Calculated properties

1. Hf1 O4 Ti1 [No. 115], under an applied pressure of 5 GPa: PBEsol volume per atom 10.0 A^3/atom
2. Co2Si [Fm-3m]: PBEsol magnetic moment per atom 0.18 μB per atom
3. β-Sn3N4: PET-MAD-S 1.6 (machine-learned potential) Voigt–Reuss–Hill shear modulus 32.70 GPa, Hill Young's modulus E_H 89.69 GPa, elastic stiffness constant C11 148.8 GPa, elastic stiffness constant C12 107.7 GPa, elastic stiffness constant C13 71.81 GPa, elastic stiffness constant C33 257.4 GPa; vs lab value: Sn3N4 (γ, spinel, Fd-3m): shear modulus = 64 GPa (nanoindentation)
4. WSnSeTe3 [P3m1], on the lattice of WReSeTe3: vdW-DF density of states within about 0.2 eV of the Fermi energy 0.401 states/eV per atom
5. Al2 N1 P1 [No. 156]: LDA volume per atom 14.6 A^3/atom
6. Cl1 Ga2 I1 Te2, atomically thin sheet, strained +1.5% along both in-plane axes: rSCAN computed energy band gap 1.99 eV
7. In2GaP3 [Imm2]: optB88-vdW lowest ω_opt(Γ) (< 0 if imaginary) 57.75 cm^-1
8. Cd3 S1 Se3 Zn1 [No. 160]: rev-vdW-DF2 volume per atom 27.0 A^3/atom
9. Ag1 Cu1 S3 Zr1 [No. 63]: HSEsol computed direct band gap 1.405 eV
10. Ca1 Cu5 O6 [No. 156]: PBE ρ_calc 4.965 g/cc, average nearest-neighbor distance ⟨d_NN⟩ 1.983 Å, lattice parameter a 3.307 Å, unit-cell parameter c 16.03 Å, mean Ca-site bond distance (CN = 4) 2.174 Å
11. Nb4RuAlC2 [P-3m1], +6.75% shear strain between [0001] and [11-20]: r²SCAN average nearest-neighbor distance ⟨d_NN⟩ 2.301 Å, shortest C–neighbor distance in the first coordination shell 2.159 Å, longest C–X distance (X = first-shell neighbor) 2.208 Å
12. P4 Si3 [No. 176]: PBE lattice parameter a 9.799 Å, unit-cell parameter c 3.685 Å, ρ_calc 2.256 g/cc, average nearest-neighbor distance ⟨d_NN⟩ 2.259 Å, shortest P–neighbor distance in the first coordination shell 2.254 Å, longest P–X distance (X = first-shell neighbor) 2.268 Å
13. F2 Ge1 [No. 19]: rev-vdW-DF2 volume per atom 15.7 A^3/atom; vs lab value: volume = 16.73 Å³/atom (diffraction)
14. Cu2 O4 Si1 [No. 141], under biaxial strain of +2.4% in the (001) plane, other dimensions fixed: SevenNet-l3i5 (machine-learned potential) strain energy 16.90 meV per atom, direction-averaged in-plane stress σ_ip (positive for tension) 9.751 GPa
15. LiC [Immm], +2% biaxial strain in the (001) plane, other dimensions held: PBE directionally averaged hole effective mass (harmonic mean) 1.909 mₑ, strain energy 3.589 meV per atom, direction-averaged in-plane stress σ_ip (positive for tension) 2.352 GPa
16. C4 Nb3 V3 [No. 99], under an applied pressure of 2.5 GPa: PBEsol volume per atom 11.5 A^3/atom
17. Ga1 In2 Lu1 O6 [No. 146]: vdW-DF heat of formation -2.16 eV/atom
18. O6 Pb2 Sn1 Ti1 [No. 25], +1% (001) biaxial strain: PBE volume per atom 13.9 A^3/atom
19. In1 La2 O6 Sc1 [No. 14], -1.2% (001) biaxial strain: PBEsol lattice parameter a 5.600 Å, unit-cell edge length b 5.783 Å, unit-cell parameter c 9.956 Å, ρ_calc 6.651 g/cc, average nearest-neighbor distance ⟨d_NN⟩ 2.141 Å, shortest In–neighbor distance in the first coordination shell 2.140 Å
20. Re2 Ta1 Ti1 [No. 10], -0.5% (001) biaxial strain: PBEsol volume per atom 15.3 A^3/atom
21. 2H-CuInO2: PBE lattice parameter a 3.360 Å, unit-cell parameter c 11.64 Å, ρ_calc 6.138 g/cc, average nearest-neighbor distance ⟨d_NN⟩ 1.938 Å, shortest In–neighbor distance in the first coordination shell 2.213 Å, longest In–X distance (X = first-shell neighbor) 2.213 Å
22. SnPbGe2 [Pmn21], -1% biaxial strain in the (001) plane: PBEsol volume per atom 29.9 A^3/atom
23. Al2 Ga3 In1 N6 [No. 146], -3% (0001) biaxial strain: PBEsol directionally averaged hole effective mass (harmonic mean) 0.532 mₑ, strain energy 28.20 meV per atom, direction-averaged in-plane stress σ_ip (positive for tension) -13.33 GPa
24. Cd1 Mg1 O8 Zn6 [No. 8]: PBEsol computed energy band gap 0.77 eV